Crystal, Space group, observed, Functional, Atomic volume [Å^3/atom]
LaCoC, P42/mmc, -, DFT-r2SCAN, 17.6
NaMo6S8, P-3, -, DFT-r2SCAN, 16.8
KRa₃F₆, R3̄m, -, DFT-r2SCAN, 25.7
SrZnP₂, I4̄m2, -, r²SCAN+rVV10, 20.9
Li₂TbTl, Fm3̄m, -, DFT-r2SCAN, 19.8
La3Ge3I2, C2/m, -, r²SCAN+rVV10, 29.5
La5MgAl2, Amm2, -, DFT-PBEsol, 28.3
Li2MnBr4, Cmmm, -, r²SCAN+U+rVV10, 23.2
Li₃NH(NH₂), Pm, -, r²SCAN+rVV10, 8.0
FrTaB₂O₆, Pmn2₁, -, DFT-r2SCAN, 14.8
SrTl2In2, I4/mmm, -, DFT-r2SCAN, 30.8
FeSe₂, Pa3̄, "FeSe2 (Pnnm): volume 16.51 Å³/atom (148 K, diffraction)", DFT-r2SCAN, 16.0
CaRh2Si2, I4/mmm, -, DFT-r2SCAN, 16.6
orthorhombic KCN, Pmmn, -, DFT-r2SCAN, 22.6
Ba₄Bi₅Te₃, P4/mmm, -, DFT-r2SCAN, 38.1
CuSn3As4, P-43m, -, r²SCAN+rVV10, 26.8
Y₈Ru₄N₃, P4mm, -, r²SCAN+rVV10, 18.7
Ti₃Re₂Ni, P3̄m1, -, DFT-r2SCAN, 14.5
Li2MgIn3, Pmma, -, DFT-r2SCAN, 20.7
ZnHfSe3, Cmc21, -, HSE06+D3, 23.4
AgRa₂O₃, C2/m, -, DFT-r2SCAN, 19.7
VMo₂P, I4̄2m, -, DFT-r2SCAN, 13.9
Ba₂Zn₂I, P6₃/mmc, -, r²SCAN+rVV10, 34.4
HBO₂, Pmn2₁, HBO2 (P21/c): volume 8.88 Å³/atom (diffraction), DFT-HSE06, 6.4
Sr₂Nb₂O₇, P2₁, Sr2Nb2O7 (Cmc21): volume 13.58 Å³/atom (diffraction), DFT-r2SCAN, 13.8
Th₂RhSi₃, Imm2, -, DFT-r2SCAN, 20.6
HgB₄N₄, P6̄m2, -, optB86b-vdW, 16.1
Ge₂O₃, R3̄, -, r²SCAN+rVV10, 13.2
PaPt3, Pm-3m, -, DFT-r2SCAN, 18.1
Na₂SrHgSb₂, P3m1, -, DFT-PBEsol, 27.4
Th₂Re₂Si₂C, C2/m, -, DFT-r2SCAN, 18.5
Li₂PdF₄, C2/m, -, DFT-r2SCAN, 12.5